Calculated properties

* monoclinic Sr2InSbO6 (C2/m, #12), F atom occupying an O lattice site (F_O) (3-fold site), 1 out of 18: HSE06 calculated largest spacing between adjacent energy levels near the Fermi level 2.804 eV, calculated HOMO-LUMO energy gap ΔEHL 0.000 eV [measured: Sr2InSbO6 (P21/c): optical gap = 4.0 eV (roughly, leaving aside a weak absorption at lower energies, at room temperature, by diffuse reflectance, on a powder)]
* chalcopyrite MgSiP2 (I-42d), Au substituting for Mg, 1 in 16: PBEsol (remark: doubtful: the moment doesn't fit the electron count, so bands are partly filled on this k-mesh) calculated largest spacing between adjacent energy levels near the Fermi level 0.695 eV, calculated HOMO-LUMO energy gap ΔEHL 0.000 eV [measured: undoped MgSiP2 (chalcopyrite, I-42d): band gap = 2.03 eV]
* rhombohedral CsCeS2 (R-3m, #166): PBE0 (remark: doubtful) calculated largest spacing between adjacent energy levels near the Fermi level 3.089 eV
* orthorhombic B4P3As (Amm2, #38): optB86b-vdW+U calculated largest spacing between adjacent energy levels near the Fermi level 1.147 eV, calculated HOMO-LUMO energy gap ΔEHL 1.147 eV
* triclinic Ca2Ru3O8 (P1, #1), Sb atom occupying a Ru lattice site (Sb_Ru) (site 2 of 3), 1 out of 6: r2SCANh calculated largest spacing between adjacent energy levels near the Fermi level 0.809 eV, calculated HOMO-LUMO energy gap ΔEHL 0.809 eV, net spin magnetisation per cell 5 Bohr magnetons, maximum local spin moment 1.261 Bohr magnetons
* triclinic As2OS2 (P1, #1), neutral O vacancy (V_O) (site 2 of 2), 30 atoms per supercell: r2SCAN+rVV10 calculated largest spacing between adjacent energy levels near the Fermi level 1.255 eV, calculated HOMO-LUMO energy gap ΔEHL 1.255 eV
* TaVO5 (Pnma): HSE06 calculated largest spacing between adjacent energy levels near the Fermi level 3.488 eV, calculated HOMO-LUMO energy gap ΔEHL 3.488 eV
* monoclinic ordered GeS0.25Se0.75 (P2_1, #4): AK13 calculated largest spacing between adjacent energy levels near the Fermi level 1.503 eV, calculated HOMO-LUMO energy gap ΔEHL 1.503 eV [measured: GeS0.25Se0.75 (alloy, Pnma): band gap = 1.27 eV (nanostructure, diffuse reflectance)]
* monoclinic ordered In0.5Ga0.5Se0.125Te0.875 (Pm, #6): MS1 calculated largest spacing between adjacent energy levels near the Fermi level 0.515 eV, calculated HOMO-LUMO energy gap ΔEHL 0.515 eV
* trigonal MgZn5S5Te (P3m1, #156), neutral Zn-on-Mg antisite (Zn_Mg), 48 atoms per supercell: DD-r2SCANH calculated largest spacing between adjacent energy levels near the Fermi level 1.728 eV, calculated HOMO-LUMO energy gap ΔEHL 1.728 eV
* zinc-blende InAs, Ru atom occupying an In lattice site (Ru_In), 1 out of 16: r2SCAN+D3(BJ) calculated largest spacing between adjacent energy levels near the Fermi level 0.402 eV, calculated HOMO-LUMO energy gap ΔEHL 0.000 eV [measured: undoped InAs (zinc blende, F-43m): band gap = 0.36 eV]
* cubic BaSi2, N atom occupying a Si lattice site (N_Si), 3.12% N-doped: HSE06 (remark: doubtful) calculated largest spacing between adjacent energy levels near the Fermi level 0.321 eV, calculated HOMO-LUMO energy gap ΔEHL 0.000 eV [measured: undoped BaSi2 (phase not stated): band gap = 1.3 eV (approximate value)]
* triclinic ordered PbS0.5Te0.5 (P-1, #2): r2SCAN+rVV10 calculated largest spacing between adjacent energy levels near the Fermi level 0.819 eV, calculated HOMO-LUMO energy gap ΔEHL 0.819 eV
* trigonal RbAg3CdC6N6 (P312, #149), neutral interstitial Li atom (Li_i), 34 atoms per supercell: rev-vdW-DF2 calculated largest spacing between adjacent energy levels near the Fermi level 2.489 eV, calculated HOMO-LUMO energy gap ΔEHL 0.000 eV
* monoclinic GeSi2 (Pm, #6): r²SCAN calculated largest spacing between adjacent energy levels near the Fermi level 0.681 eV, calculated HOMO-LUMO energy gap ΔEHL 0.681 eV
* triclinic Ga5BAs6 (P1, #1), Sb atom occupying an As lattice site (Sb_As) (site 5 of 6), 1 out of 24: r2SCAN50 calculated largest spacing between adjacent energy levels near the Fermi level 3.400 eV, calculated HOMO-LUMO energy gap ΔEHL 3.400 eV